{"formula": "tetragonal Ag1 Cu2 Pt1", "sg": "#119", "xc": "DFT (PBEsol)", "ρλ figure of merit for basal-plane transport [10⁻¹⁶ Ω m²]": 9.575, "out-of-plane (c-axis) ρλ product [10⁻¹⁶ Ω m²]": 9.146, "Poisson's ratio (Voigt–Reuss–Hill average)": 0.406}
{"formula": "monoclinic C1 Ge1 Sn4", "sg": "#8", "xc": "DFT (LDA)", "density of states within about 0.2 eV of the Fermi energy [states/eV per atom]": 0.146}
{"formula": "rhombohedral Al3 Ga1 In1 N5", "sg": "#160", "case": "+1.5% biaxial strain in the (0001) plane", "xc": "DFT (PBEsol)", "mean atomic volume [Å³/atom]": 12}
{"formula": "TaNbCo6", "sg": "P4/mmm", "xc": "DFT (PBEsol)", "G_Hill [GPa]": 149.4, "Hill Young's modulus E_H [GPa]": 378.0, "C11 [GPa]": 410.0, "C12 [GPa]": 197.3, "C13 [GPa]": 197.1, "C33 [GPa]": 410.8}
{"formula": "orthorhombic Cr1 Mo2 Os6 Si3", "sg": "#71", "case": "on the lattice of CrMo2Fe6Si3", "xc": "SevenNet-0 (machine-learned potential)", "remark": "doubtful: it relaxed to a cell whose proportions differ from the given one's by over 8%", "min. optical phonon freq. at Γ (imag. as negative) [cm-1]": 76.69}
{"formula": "Ba4Mg2AgAuSn4", "sg": "Imm2", "xc": "DFT (r2SCAN)", "density of states within about 0.4 eV of the Fermi energy [states/eV per atom]": 0.738}
{"formula": "tetragonal Hf3 In6 Mg2 Zr1", "sg": "#107", "xc": "optB86b-vdW", "remark": "doubtful: it includes the strain energy of another functional's geometry", "mixing enthalpy with respect to P4/mmm MgHf2In3 and P4/mmm MgZr2In3 [meV atom⁻¹]": -0.199}
{"formula": "tetragonal Si2 Ta2 Zr1", "sg": "#127", "xc": "DFT (r2SCAN)", "density of states within about 0.2 eV of the Fermi energy [states/eV per atom]": 0.208}
{"formula": "orthorhombic SrCuO2", "case": "-2% biaxial strain in the (010) plane", "measured": "unstrained SrCuO2 (Cmcm): band gap = 1.42 eV (single crystal, 300 K, polarized absorption)", "xc": "hybrid DFT (HSE06)", "remark": "doubtful: a missing or small moment may come from starting with too little spin, or none", "computed VBM–CBM gap [eV]": 0.0}
{"formula": "tetragonal Cu1 Ti1 W1", "sg": "#107", "xc": "DFT (PBEsol)", "ρλ figure of merit for basal-plane transport [10⁻¹⁶ Ω m²]": 8.774, "out-of-plane (c-axis) ρλ product [10⁻¹⁶ Ω m²]": 11.02}
{"formula": "trigonal Hf2 N5 Ta1 W2", "sg": "#156", "xc": "HSEsol+SOC", "density of states within about 0.2 eV of the Fermi energy [states/eV per atom]": 0.243}
{"formula": "trigonal F6 Mo1 Sr1", "sg": "#149", "case": "+1.6% biaxial strain in the (11-20) plane", "xc": "AM05", "mean atomic volume [Å³/atom]": 16}
{"formula": "orthorhombic As5 Ga1 In4", "sg": "#44", "xc": "DFT (r2SCAN)", "largest As–ligand distance in the first coordination shell [Å]": 2.649}
{"formula": "trigonal Al2 As1 Ga2 P3", "sg": "#156", "xc": "HISS", "computed VBM–CBM gap [eV]": 2.2}
{"formula": "LaO2", "sg": "Amm2", "xc": "DFT (r2SCAN)", "density [g/cm^3]": 6.126, "nearest-neighbor distance averaged over all atoms [Å]": 2.084, "cell parameter a [Å]": 4.300, "lattice parameter b [Å]": 3.744, "lattice parameter c [Å]": 11.51, "shortest La–X distance (X any atom) [Å]": 2.370}
{"formula": "rhombohedral As2 Cs2 K2 Zn1", "sg": "#166", "xc": "TPSS", "remark": "doubtful: it includes the strain energy of another functional's geometry", "E_form [eV atom⁻¹]": -0.4}